At the PBEsol level, L12 Pt3Sn in Pm-3m shows an average volume per atom of 16.1 Å³/atom. Measurements on it find a volume of 16.00 Å³/atom (diffraction).
According to GW (G0W0 from r2SCAN), Te in P3121 (+1% uniaxial strain along [0001]) has a calculated bandgap energy of 0.93 eV. As measured, unstrained Te (hexagonal, P3121) has a band gap of 0.33 eV.
According to MACE-MPA-0 (machine-learned potential), Pb2Sn2Se3Te in Cm has an average volume per atom of 30.4 Å³/atom.
According to HSE03, Mo2GaC in P-6m2 has a calculated bandgap energy of 0.00 eV. Experimentally, Mo2GaC (P63/mmc) has a band gap of 0 eV (a metal, no gap).
At the MACE-MPA-0 (machine-learned potential) level, HgS2Zn in Pna21 shows a formation energy from the elements of -0.47 eV atom⁻¹.
According to r2SCAN, RuAl3 in P42/mnm has a maximum zone-centre phonon frequency ω_max of the modelled cell of 440.3 cm^-1.
According to HSE06, NiAs-type SV in P63/mmc has a formation energy from the elements of -0.98 eV atom⁻¹. Experimentally, it has a formation enthalpy of -188 kJ/mol, or -0.974 eV/atom (B8, 298 K).
According to r2SCAN-L, IrPd3 in Pm-3m has a formation energy from the elements of 0.13 eV atom⁻¹.